Computed values

When PdAuAg6 [P4/mmm] (-2.4% biaxial strain in the (001) plane, other dimensions held) is calculated with PBEsol, the density of electronic states g(E) within roughly 0.2 eV on either side of the Fermi level is 0.217 states/eV per atom, the strain energy is 18.66 meV per atom and the mean in-plane stress σ∥ (positive = tensile) is -8.012 GPa.
When MgI2O6 [No. 4] is calculated with PBE, the length of lattice vector a is 5.545 Å, the b is 5.423 Å, the c-axis lattice parameter is 9.428 Å, the density ρ is 4.383 g cm⁻³, the avg. NN distance rNN is 1.863 Å and the angle β between the conventional lattice vectors a and c is 90.34 °. Experiment gives MgI2O6 (P21) a = 10.947, b = 5.135, c = 10.967 Å (powder X-ray diffraction, on the paper's own axes).
When ScZnAlC2 [No. 115] (at 12 GPa) is calculated with HSE06, the calculated bandgap energy is 1.34 eV.
We ran PBEsol on BaLaBiCl8 [No. 5] (+2% uniaxial strain along [010]) and found that its maximum distance from La to its first-shell neighbors is 2.917 Å and its mean ε_trans is -0.555 %.
We ran PBEsol on Ni4GeSi3 [P21] (-3% biaxial strain in the (001) plane) and found that its length of lattice vector a is 5.049 Å, its b is 5.428 Å, its c-axis lattice parameter is 6.986 Å, its density ρ is 6.794 g cm⁻³, its avg. NN distance rNN is 2.273 Å and its smallest first-neighbour distance of silicon is 2.251 Å.
We ran PBEsol+D3 on Ca3PbF8 [No. 221] and found that its hole effective mass (harmonic mean over directions) is 2.165 mₑ, its Voigt–Reuss–Hill shear modulus is 39.19 GPa, its polycrystalline Young's modulus (Hill) is 103.0 GPa, its C11 is 156.0 GPa and its C12 is 60.66 GPa.
We ran PBE on Sr2TiSnO6 [No. 99] (+0.75% biaxial strain in the (001) plane) and found that its hole effective mass (harmonic mean over directions) is 1.103 mₑ.
We ran PBE on Pb2SnTiO6 [No. 25] (+0.8% biaxial strain in the (001) plane) and found that its length of lattice vector a is 3.906 Å, its b is 7.809 Å, its c-axis lattice parameter is 4.871 Å, its density ρ is 7.567 g cm⁻³, its avg. NN distance rNN is 2.046 Å and its smallest first-neighbour distance of titanium is 1.733 Å.
We ran PBE on WC-type niobium mononitride [No. 187] (-1.6% biaxial strain in the (0001) plane) and found that its volume is 10.6 Å³/atom. Experiment gives unstrained NbN (P-6m2) a volume of 10.44 Å³/atom (diffraction).
When Al8Se5S3 [No. 6] is calculated with HSE06@PBE, the calculated bandgap energy is 1.88 eV.
When inverse perovskite Sc3InN (-3% biaxial strain in the (001) plane) is calculated with PBEsol, the volume is 16.5 Å³/atom. Measurements on unstrained Sc3InN (Pm-3m) find a volume of 17.60 Å³/atom (diffraction).
We ran r²SCAN on NaAu3S2 [No. 12] (at 1.5 GPa) and found that its calculated smallest valence-to-conduction band gap at the same k-point is 1.258 eV.
We ran PBE on AlB2-type VB2 [P6/mmm] (+0.8% uniaxial strain along [1-100]) (remark: without LO-TO splitting) and found that its highest-frequency Γ mode without LO–TO splitting is 916 cm-1.
When NbMnCoAl [No. 216] (-1.5% biaxial strain in the (001) plane, other dimensions held) is calculated with PW91 (remark: without LO-TO splitting), the highest-frequency Γ mode without LO–TO splitting is 341 cm-1.
When In2Ga2AlP5 [No. 160] (at 0.5 GPa) is calculated with MACE-MPA-0 (machine-learned potential), the volume is 23.0 Å³/atom.
We ran PBE on CdNiSe2 [No. 160] and found that its density of electronic states g(E) within roughly 0.2 eV on either side of the Fermi level is 0.788 states/eV per atom, its average Fermi velocity is 3.155 10⁵ m/s, its spin polarisation near the Fermi level is -28.34 % and its largest on-site spin moment is 0.687 μB.
When TaNbO5 [No. 26] (-1.5% biaxial strain in the (001) plane) is calculated with r²SCAN, the length of lattice vector a is 3.504 Å, the b is 11.88 Å, the c-axis lattice parameter is 5.625 Å, the density ρ is 5.016 g cm⁻³, the avg. NN distance rNN is 1.853 Å and the smallest first-neighbour distance of tantalum is 1.820 Å.
When NbRuCoAg [Pmmm] is calculated with rev-vdW-DF2, the net magnetization is 0.18 μB/atom.
We ran PBE on β-PtO2 [Pnnm] (+2.4% biaxial strain in the (001) plane) and found that its strain energy is 12.54 meV per atom and its mean in-plane stress σ∥ (positive = tensile) is 7.619 GPa.
When Sc2TaVO8 [I-4] (+3% biaxial strain in the (001) plane) is calculated with r²SCAN (remark: doubtful), the hole effective mass (harmonic mean over directions) is 2.103 mₑ and the strain energy is 22.00 meV per atom.
When BiOF [R-3m] is calculated with LDA, the volume is 15.0 Å³/atom. Experiment gives BiOF (P4/nmm) a volume of 14.57 Å³/atom (diffraction).
We ran PBEsol on ZrCo6Ge6 [No. 191] and found that its density of electronic states g(E) within roughly 0.4 eV on either side of the Fermi level is 0.733 states/eV per atom.
When Ca2TiSnO6 [Fm-3m] is calculated with AM05, the volume is 12.4 Å³/atom.
We ran PBE on CoPt2PdSi4 [No. 6] (-1% biaxial strain in the (100) plane) and found that its density of electronic states g(E) within roughly 0.2 eV on either side of the Fermi level is 0.289 states/eV per atom, its strain energy is 2.604 meV per atom and its mean in-plane stress σ∥ (positive = tensile) is -2.898 GPa.
When AuGaSi [No. 216] is calculated with PBE (remark: without LO-TO splitting), the highest-frequency Γ mode without LO–TO splitting is 197 cm-1.
We ran PBEsol on Mo2SSe2Te [No. 156] (+0.75% biaxial strain in the (0001) plane) (remark: doubtful: the gap is so narrow that the bands may be inverted) and found that its electron band mass is 0.60 mₑ.
We ran PBEsol on In2GaSbAs2 [No. 44] and found that its lowest zone-centre optic mode frequency (negative when imaginary) is 48.31 cm-1.
When WMoS2Te2 [No. 187] (+0.75% shear strain between [11-20] and [0001]) is calculated with r2SCAN+rVV10, the calculated bandgap energy is 0.00 eV.
When Sr2HfTiO6 [P4/mmm] (at 9 GPa) is calculated with revPBE, the volume is 12.8 Å³/atom.
We ran PET-MAD-S 1.6 (machine-learned potential) on LuTaN2F2 [P-4m2] and found that its volume is 11.9 Å³/atom.
When rock salt titanium monocarbide (+2% uniaxial strain along [001]) is calculated with GFN1-xTB (tight binding), the volume is 9.9 Å³/atom. In the lab, unstrained TiC (Fm-3m) shows a volume of 10.13 Å³/atom (diffraction).
We ran PBEsol on NiMn2S4 [No. 227] (on the lattice of NiCo2S4) and found that its calculated bandgap energy is 0.00 eV.